Simulation summary

Compound, Space group, Method, Volume per atom [Å3/atom], experimental value
Cu2 Mn1 S4 Si1, #31, MACE-MPA-0 (machine-learned potential), 18.8, -
CuAu-ordered Ga2AsP, -, GFN1-xTB (tight binding), 23.2, -
Ca1 Mg1, #65, MEAM (force field), 30.6, -
As1 Ca2, #139, PBE, 27.7, -
Bi4AsTe4Br, C2/m, PET-OMat-S+D3(BJ) (machine-learned potential), 32.0, -
α-SnO, P4/nmm, LDA, 17.0, "volume 18.13 Å³/atom (296 K, diffraction)"
Ca1 Fe1 Mn1 P2, #119, PET-OMat-S (machine-learned potential), 14.7, -
Ag1 Cl1 Ga1 Sb1, #160, SevenNet-0 (machine-learned potential), 29.0, -
Ge2 Mg1 O6 Zn1, #146, RPBE, 10.6, -
Al4 Ga3 In1, #6, r²SCAN, 17.9, -
spinel Cu2GeO4, I41/amd, SevenNet-0 (machine-learned potential), 11.6, -
Co3 Hf1 Ni1 Si4 Zr1, #3, PBEsol, 13.1, -
NaHgAs, P4/nmm, r²SCAN, 24.0, -
InPbTe2, P4/mmm, PBEsol, 31.3, -
Mo1 Re1 Se4, #12, PBE+D3(BJ), 19.5, -
Cd1 Ir1 O6 Sr3, #167, MACE-MPA-0 (machine-learned potential), 14.8, -
lutetium tantalate, #13, MACE-MPA-0 (machine-learned potential), 12.6, volume 11.92 Å³/atom (diffraction)
Al4 Ta1, #12, PBE, 17.0, -
O8 Sn1 Zr3, #148, PBEsol, 11.5, -
Bi1 Sb1 Se1 Te2, #12, PET-OMat-S+D3(BJ) (machine-learned potential), 30.7, -
Ba3 Ca3 K2, #160, PET-OMAD-S (machine-learned potential), 53.6, -
Al2 As2 Ga3 P1 Sb2, #8, PBE, 25.4, -
Br2 Cl4 Rb2 Sn1, #139, PBEsol, 30.2, -
SnGeO4, P-421m, PBEsol, 10.8, -
Al1 Cd1 In1 Te4, #82, PET-OMat-S+D3(BJ) (machine-learned potential), 33.0, -
B27 titanium monosilicide, -, PBE, 14.9, -
perovskite sodium antimonate, #62, PBE, 11.8, volume 11.21 Å³/atom (diffraction)
Al1 As1 B1 Sb1, #160, PBE, 21.6, -
Ni1 Si1 Ti1, #216, PBE, 14.4, Ni1 Si1 Ti1 (Pnma): volume 13.19 Å³/atom (diffraction)
Heusler ZrCu2Al, -, SevenNet-l3i5 (machine-learned potential), 15.2, -
ScTaO4, C2/c, r²SCAN, 11.0, -
Ba1 Ca1 O6 Sn2, #121, r2SCAN+D3(BJ)-ATM, 13.3, -